Calculated properties

formula  space group  case  experimental value  functional  largest local spin magnetic moment μ_spin [μB]
PtV2Se6  C2/m  spins alternating (010) planes  -  HSE06+D3(BJ)  1.579
C20H14MnS10  P-1, no. 2  -  -  HSE  3.817
Li2EuGeS4  I-42m, no. 121  -  -  GGA-PBEsol  6.605
silver copper fluoride Ag2CuF4  Cmce, no. 64  -  -  SCAN  0.741
nickel tantalum fluoride NiTa2F12  P-1, no. 2  -  -  r2SCAN+rVV10  1.775
CuV2O6  P-1  +2% uniaxial strain along [001]  unstrained CuV2O6 (triclinic, P-1): ordered moment = 0.72 μB (for Cu, 0 K, powder neutron diffraction with NMR extrapolation)  TASK  0.652
radium chromium sulfide RaCrS2  P4/nmm, no. 129  magnetic moments reversed on every other (110) plane  -  v2-sregTM  3.358
potassium lithium rhodium oxide K2Li2RhO4  C2/m, no. 12  -  -  GGA-PBEsol  0.582
MnRh3Ga2  P-3m1  spins 90° spiral  -  GGA-PBEsol  3.575
NaSr2Fe2N3  C2/c  -  -  GGA-PBEsol  1.876
barium nickel oxide Ba6Ni5O15  R32, no. 155  -  -  TASK  1.648
tin vanadium fluoride SnVF5  Immm, no. 71  magnetic moments reversed on every other (001) plane  -  LDA+U  1.841